Calculated properties

Si$_2$Te, substitutional bismuth impurity at the tellurium site in a sheet, 1 of 8 replaced
functional: PBEsol+D3
remark: doubtful
work function: 3.86 eV

HfTiGe (P31m), neutral Ge vacancy (next to 6 Hf and 3 Ti), 27-atom cell
functional: hybrid DFT (HSE06)
density of states within about 0.4 eV of the Fermi level: 0.459 states/eV per atom

Al$_2$BaGe$_2$ (I4/mmm), (100) surface plane, 8.5 Å thick layer
functional: hybrid DFT (HSE06)
calculated band gap: 0.00 eV

Heusler AlCo$_2$Nb (Fm-3m)
functional: DFT-PBEsol
density of states within about 0.4 eV of the Fermi level: 0.527 states/eV per atom
spin polarisation near the Fermi level: 13.23 %
largest spin moment on one atom: 0.992 μB
expt.: ordered moment 0.67 μB (for Co)

InN, substitutional hafnium impurity at the indium site, 1 of 18 replaced
functional: hybrid DFT (HSE06)
calculated widest gap near the Fermi level: 0.796 eV
calculated gap between filled and empty levels: 0.000 eV
expt.: undoped InN (P63mc): band gap 0.7 eV (photoluminescence)

Au$_5$Ta (C2/m), (100) surface plane, 17.9 Å thick layer
functional: hybrid DFT (HSE06)
calculated band gap: 0.00 eV

Zr$_4$As$_3$ (I-43d), neutral vacancy on the zirconium sublattice, supercell of 28 atoms, under zirconium-rich conditions
functional: PET-MAD-S 1.6 (machine-learned potential)
formation energy: 1.66 eV

Co$_3$Sc$_6$AsP$_2$ (C2)
functional: BLYP
remark: doubtful: it includes the strain energy of another functional's geometry
energy of mixing from Sc2CoAs and Sc2CoP in the Amm2 structure: 3.015 meV/atom

LiCl (F-43m), neutral Li vacancy, 54-atom cell, Cl-rich
functional: DFT (r2SCAN)
formation energy: 1.42 eV

Mg2CdHgSe4 (I-42m)
functional: hybrid DFT (HSE06)
calculated widest gap near the Fermi level: 1.964 eV
calculated gap between filled and empty levels: 1.964 eV

In4AsSb3 (P-1), neutral In-on-Sb antisite (site 2 of 2), 32-atom cell, from the pure elements
functional: AM05
remark: doubtful: it includes the strain energy of another functional's geometry
formation energy: -0.06 eV

Al$_2$MnCr (P4mm), (110) surface plane, 6.1 Å thick layer
functional: optB86b-vdW
remark: doubtful: it includes the strain energy of another functional's geometry
surface energy: 1.98 J/m2